| Compound | Space group | System | Method | Remark | Result | expt. |
|---|---|---|---|---|---|---|
| rhombohedral WS₂ | - | - | MACE-MPA-0+D3(BJ) (machine-learned potential) | - | mean atomic volume 17.7 Å^3/atom | volume = 17.74 Å³/atom (diffraction) |
| Ti2SiGe3 | C2 | - | DFT-LDA | - | average DOS within approximately ±0.2 eV of the Fermi level 0.344 states/eV per atom | - |
| rhombohedral Al₃GaP₂As₂ | R3m | - | r²SCAN+rVV10 | doubtful: the cell and its end members may not have kept one structure | Al₂PAs–Ga₂PAs mixing energy (R3m endmembers as reference) 5.831 meV/atom | - |
| Ge7C | C2/m | neutral C vacancy, 32-atom cell | r²SCAN+rVV10 | - | average DOS within approximately ±0.4 eV of the Fermi level 0.142 states/eV per atom | - |
| orthorhombic Cd₃SSeTe(010) surface | Imm2 | film thickness 11.1 Å | PET-MAD-S 1.6 (machine-learned potential) | - | surface formation energy 0.34 J/m2 | - |
| cubic perovskite YAlO3 | Pm-3m | - | SevenNet-0 (machine-learned potential) | - | mean atomic volume 10.3 Å^3/atom | YAlO3 (P63/mmc): volume = 12.34 Å³/atom (diffraction) |
| Rb2SbCl6 | Fm-3m | (111) surface, 17.5 Å film | DFT (PBEsol) | - | surface formation energy 0.06 J/m2 | - |
| rhombohedral Sr₂N(112̄0) surface | R3̄m | film thickness 9.5 Å | DFT (PBE) | doubtful: it includes the strain energy of another functional's geometry | surface formation energy 0.59 J/m2 | - |
| ZrO₂ | - | (100) thin film, approx. thickness 8 Å, S instead of the outermost O | DFT (PBEsol) | - | ionization energy 6.55 eV | - |
| Ga2AlAs2Sb | Imm2 | (010) surface, 8.3 Å film | DFT (PBEsol) | - | surface formation energy 0.63 J/m2 | - |
| WSTe | P3m1 | As substituting for Te (site 1 of 4), 1 in 12 | r²SCAN+D3(BJ) | - | a-axis lattice constant 3.323 angstrom; lattice parameter c 26.50 angstrom; mean dopant–neighbour distance over the 3 closest atoms 2.550 angstrom; change in average atomic volume -1.370 % | - |
| monoclinic In₄TeSe₂S | Pm | - | RPBE | - | hole effective mass (harmonic mean over directions) 0.176 mₑ | - |